Computed values

PET-OMAD-S (machine-learned potential) run on C3Si2 in Imm2 finished: energy of formation = 0.38 eV/atom
r²SCAN run on rhombohedral InLiSe2 in R-3m finished: energy of formation = -0.99 eV/atom
r²SCAN run on orthorhombic Ga4InN5 in Immm finished: energy of formation = -0.07 eV/atom
LDA run on cubic IrPt3Sn8 in Pm-3m (remark: doubtful: it includes the strain energy of another functional's geometry) finished: energy of formation = -0.43 eV/atom
HSE06 run on rhombohedral InLaNi2 in R-3m finished: energy of formation = -0.41 eV/atom
SevenNet-0 (machine-learned potential) run on tetragonal AgFSeSn in P4/nmm finished: energy of formation = -0.93 eV/atom
r²SCAN+D3(BJ)-ATM run on monoclinic BrS3Sb2ScSe in Cm (remark: doubtful: it includes the strain energy of another functional's geometry) finished: energy of formation = -1.03 eV/atom
r²SCAN+SOC run on In3Al2N2As3 in R3m (remark: doubtful: it includes the strain energy of another functional's geometry) finished: energy of formation = -0.21 eV/atom
LDA run on monoclinic F8SnSr2 in C2/m finished: energy of formation = -3.52 eV/atom
LDA run on orthorhombic Pb3Se4 in Pbam (remark: doubtful: it includes the strain energy of another functional's geometry) finished: energy of formation = -0.27 eV/atom
LDA run on Ca2Nb2O7 in C2/m (remark: doubtful: it includes the strain energy of another functional's geometry) finished: energy of formation = -3.23 eV/atom; vs experimental value: Ca2Nb2O7 (P21): formation enthalpy -3346 kJ/mol (298.15 K)
SevenNet-0 (machine-learned potential) run on Mg4Te3O in P-43m finished: energy of formation = -1.21 eV/atom
HSE06 run on trigonal HgMg2O6Zn3 in P3m1 finished: energy of formation = -1.65 eV/atom
HSE06 run on orthorhombic GeLi2O3 in P2_12_12_1 finished: energy of formation = -1.93 eV/atom
MACE-MPA-0 (machine-learned potential) run on rhombohedral AuCu2In6Pd3 in R-3 finished: energy of formation = -0.25 eV/atom
PBEsol run on rhombohedral Al2Ga3P3Sb2 in R3m finished: energy of formation = -0.25 eV/atom
optPBE-vdW run on orthorhombic N4Nb3Ta in Cmm2 (remark: doubtful: it includes the strain energy of another functional's geometry) finished: energy of formation = -1.28 eV/atom
LAK run on hexagonal HgMgO2 in P6_3/mmc finished: energy of formation = -1.64 eV/atom
PBEsol run on Li2ZnSiS2Se2 in C2 finished: energy of formation = -0.91 eV/atom
r²SCAN+rVV10 run on Pd5Sn7 in I4mm finished: energy of formation = -0.41 eV/atom
PBEsol run on triclinic As2Ni3O8 in P-1 finished: energy of formation = -0.94 eV/atom; vs experimental value: As2Ni3O8 (phase not stated): formation enthalpy -1849.3 kJ/mol (298.15 K)
PBEsol run on hexagonal C2GaGeHf4 in P-6m2 finished: energy of formation = -0.86 eV/atom
AM05 run on YZn2Ga2 in I4/mmm finished: energy of formation = -0.45 eV/atom
PET-MAD-S 1.6 (machine-learned potential) run on trigonal KRhTe2 in P-3m1 finished: energy of formation = -0.76 eV/atom
r²SCAN+rVV10 run on monoclinic Se7Si2Y2 in C2/m (remark: doubtful: it includes the strain energy of another functional's geometry) finished: energy of formation = -1.06 eV/atom
optB88-vdW run on MgZn3SSe3 in P3m1 finished: energy of formation = -0.92 eV/atom
PET-OMAD-S (machine-learned potential) run on orthorhombic C5NbW4 in Amm2 finished: energy of formation = -0.26 eV/atom
LDA run on monoclinic BiKLaRbSe4 in P2/m (remark: doubtful: it includes the strain energy of another functional's geometry) finished: energy of formation = -1.27 eV/atom
MS0 run on TiSnS2Se2 in Imm2 (remark: doubtful: it includes the strain energy of another functional's geometry) finished: energy of formation = -0.79 eV/atom
PBEsol run on CsAlTe2 in C2 finished: energy of formation = -0.78 eV/atom
RPA@r²SCAN run on cubic K2PRb in Fm-3m finished: energy of formation = -0.30 eV/atom
PET-OMat-S (machine-learned potential) run on tetragonal GeNbY in P4/nmm finished: energy of formation = -0.66 eV/atom